First-principles data

ferroelectric LiNbO3 [R3c]
functional: DFT-r2SCAN
calculated Eg: 3.88 eV
measured: band gap = 3.97 eV (optical absorption edge)

Bi2RuCoO6 [C2/m], at 3 GPa
functional: DFT-PBEsol
calculated Eg: 0.00 eV